Simulation summary

[LDA] monoclinic ordered Ga0.6Al0.4P in Cm: minimum distance between any two atoms = 2.337 Å
[PBEsol] CeRuPO in P4/nmm: net magnetic moment μ = 0.14 μ_B/atom; vs experimental value: saturation moment per atom = 0.1075 μB (tetragonal ZrCuSiAs type, single crystal, along c, 2 K, SQUID magnetization)
[SevenNet-0 (machine-learned potential)] cubic YSn3, neutral interstitial tin (Sn_{i}), supercell size: 32 atoms, chemical potential limit: Y-rich: E_form = 2.09 eV
[SevenNet-0 (machine-learned potential)] tetragonal Li2NaAgS2 in P-4m2: highest phonon frequency at q = 0 for the cell used in the calculation = 304.6 cm^-1, E_mix (ref. LiAgS and LiNaS, both F-43m) = -11.23 meV atom⁻¹
[r2SCAN] trigonal SnSi5Ge6 in P3m1, indium substitutional on tin (InSn), substitution level 1/4 (remark: doubtful: the moment doesn't fit the electron count, so bands are partly filled on this k-mesh): M_tot per cell = 0.556 μB, maximum site-projected spin moment = 0.046 μB
[PBE+D3(BJ)] rhombohedral Sb2S3 in R-3m, 2D slab, 3L: theoretical bandgap = 0.38 eV; vs experimental value: bulk Sb2S3 (orthorhombic, Pnma): band gap = 1.7 eV (300 K)
[PBE+D3(BJ)] tetragonal Ga3As2Sb in I-4m2, (100) surface, 6.2 Å thick layer (remark: doubtful): electron work function = 4.66 eV
[MACE-MPA-0 (machine-learned potential)] orthorhombic In2Al2P3As in Amm2, neutral arsenic-on-aluminum antisite defect (AsAl) (next to 4 P), 32-atom supercell, elemental reference states: E_form = 2.16 eV